- monoclinic RuFe6 (C2/m), uniaxially strained by +3% along [010]: r²SCAN density of states within about 0.2 eV of the Fermi level 0.629 states/eV per atom, spin polarisation near the Fermi level -13.35 %, largest spin moment on one atom 2.741 μB
- Li2AuBi (F-43m), at 2.5 GPa: PBEsol density of states within about 0.2 eV of the Fermi level 0.116 states/eV per atom
- L10 PdZn (P4/mmm): r²SCAN density of states within about 0.2 eV of the Fermi level 0.201 states/eV per atom, mean Fermi velocity 12.12 10⁵ m/s
- hexagonal Y2MnFeO6 (P-6m2): PBE (remark: not the ground state) density of states within about 0.2 eV of the Fermi level 0.278 states/eV per atom, spin polarisation near the Fermi level 40.29 %, largest spin moment on one atom 3.243 μB
- orthorhombic TiPdSi2 (Pmc21), biaxially strained by +3% in the (001) plane: PBE (remark: doubtful: the average over energy may be far from the value at the Fermi level itself, and can even change the other way) density of states within about 0.2 eV of the Fermi level 0.416 states/eV per atom
- La3PbC (Pm-3m): LDA density of states within about 0.2 eV of the Fermi level 0.547 states/eV per atom, shear modulus (Hill average) 42.62 GPa, Young's modulus (Hill average) 105.9 GPa, elastic constant C11 139.2 GPa, elastic constant C12 33.22 GPa, elastic constant C44 36.84 GPa
- hexagonal ordered NaMg0.5Zn0.5 (P63/mmc), at the lattice parameters of Na2MgCd: PBEsol density of states within about 0.2 eV of the Fermi level 0.500 states/eV per atom
- cubic ordered Si0.5Sn0.5 (Pm-3m): PBE density of states within about 0.2 eV of the Fermi level 0.558 states/eV per atom, mean Fermi velocity 13.55 10⁵ m/s, energy relative to the R-3m structure 253.1 meV/atom
- cubic RuGa (Pm-3m), at the lattice parameters of RuSi: WC density of states within about 0.2 eV of the Fermi level 0.779 states/eV per atom, mean Fermi velocity 5.339 10⁵ m/s
- rock-salt TiN: LDA density of states within about 0.2 eV of the Fermi level 0.391 states/eV per atom, mean Fermi velocity 7.482 10⁵ m/s, shear modulus (Hill average) 213.2 GPa, Young's modulus (Hill average) 523.7 GPa, elastic constant C11 693.2 GPa, elastic constant C12 134.8 GPa; vs lab value: shear modulus = 173 GPa (Brillouin scattering), Young's modulus = 440 GPa, C11 = 631 GPa (cubic), C12 = 165 GPa (cubic)
- trigonal GaBNAs (P3m1): r²SCAN density of states within about 0.2 eV of the Fermi level 0.188 states/eV per atom
- tetragonal CoNi2Si6 (I4/mmm): PBE density of states within about 0.2 eV of the Fermi level 0.157 states/eV per atom
- tetragonal SbTe4 (P4/mcc), biaxially strained by -1.5% in the (001) plane: revPBE (remark: doubtful) density of states within about 0.2 eV of the Fermi level 0.303 states/eV per atom
- V8CO (P4/mmm), at 6 GPa: LDA density of states within about 0.2 eV of the Fermi level 1.199 states/eV per atom
- PbGe (F-43m): r²SCAN+SOC density of states within about 0.2 eV of the Fermi level 0.117 states/eV per atom
- tetragonal KMnP (P4/nmm), biaxially strained by -1.5% in the (001) plane: PBE (remark: not the ground state) density of states within about 0.2 eV of the Fermi level 0.703 states/eV per atom, spin polarisation near the Fermi level -39.81 %, largest spin moment on one atom 1.736 μB, energy relative to the unstrained cell 3.231 meV/atom, mean in-plane stress, positive in tension -1.268 GPa; vs lab value: unstrained KMnP (P4/nmm): ordered moment = 3.96 μB (powder, for Mn, 12 K, neutron diffraction)
- hexagonal BiVS4 (P-6m2): r²SCAN density of states within about 0.2 eV of the Fermi level 0.504 states/eV per atom, spin polarisation near the Fermi level 17.48 %, largest spin moment on one atom 1.156 μB
- anti-CdI2-type Ti2O (P-3m1), +1.5% biaxial strain in the (0001) plane, other dimensions held: r²SCAN+rVV10 density of states within about 0.2 eV of the Fermi level 0.343 states/eV per atom
- orthorhombic ordered Si1.5Ge0.5Ta (F222): PBE density of states within about 0.2 eV of the Fermi level 0.597 states/eV per atom
- cubic MoCoSi (F-43m): revPBE density of states within about 0.2 eV of the Fermi level 1.244 states/eV per atom, mean Fermi velocity 1.912 10⁵ m/s, spin polarisation near the Fermi level 46.83 %, largest spin moment on one atom 0.326 μB
- orthorhombic NbZr3N4 (Cmmm), applied [001]–[100] shear of +6.75%: LAK density of states within about 0.2 eV of the Fermi level 0.392 states/eV per atom, energy relative to the unstrained cell 37.81 meV/atom, shear stress 14.88 GPa
- tetragonal Ag3CuNi2Sn2 (P-4m2), uniaxially strained by +0.8% along [100]: r²SCAN density of states within about 0.2 eV of the Fermi level 0.418 states/eV per atom
- TaW (Pm-3m): PBEsol density of states within about 0.2 eV of the Fermi level 0.686 states/eV per atom, mean Fermi velocity 7.142 10⁵ m/s, shear modulus (Hill average) 87.44 GPa, Young's modulus (Hill average) 236.1 GPa, elastic constant C11 393.1 GPa, elastic constant C12 196.4 GPa
- trigonal Cu2AsCl (P3m1): SCAN density of states within about 0.2 eV of the Fermi level 0.356 states/eV per atom, mean Fermi velocity 5.148 10⁵ m/s
- orthorhombic Fe2Co3Au3 (Pmmm): PW91 density of states within about 0.2 eV of the Fermi level 0.820 states/eV per atom, spin polarisation near the Fermi level -65.91 %, largest spin moment on one atom 3.027 μB
- Ru4GeSi (P-6m2): LDA density of states within about 0.2 eV of the Fermi level 1.535 states/eV per atom, largest spin moment on one atom 0.000 μB
- cubic Sr2VReS6 (Fm-3m): PBEsol density of states within about 0.2 eV of the Fermi level 0.525 states/eV per atom, spin polarisation near the Fermi level 23.86 %, shear modulus (Hill average) 29.10 GPa, Young's modulus (Hill average) 78.92 GPa, elastic constant C11 123.1 GPa, elastic constant C12 75.36 GPa
- Rb2TeBrF6 (Fm-3m): optB88-vdW density of states within about 0.2 eV of the Fermi level 0.423 states/eV per atom
- T′-Pr2CuO4 (I4/mmm): PBE density of states within about 0.2 eV of the Fermi level 1.745 states/eV per atom, spin polarisation near the Fermi level 95.59 %, largest spin moment on one atom 1.714 μB; vs lab value: ordered moment = 0.4 μB (for Cu, neutron diffraction)
- cubic Ni2ZnPb (Fm-3m): r²SCAN density of states within about 0.2 eV of the Fermi level 0.487 states/eV per atom, mean Fermi velocity 6.653 10⁵ m/s
- monoclinic Pt3PdGeSi3 (Pm), uniaxial ε_[100] = +2%, ε⊥ = 0: PBE density of states within about 0.2 eV of the Fermi level 0.239 states/eV per atom
- monoclinic Ni3Cu3Sn2 (Pm), uniaxially strained by +1.5% along [001]: RPBE density of states within about 0.2 eV of the Fermi level 0.516 states/eV per atom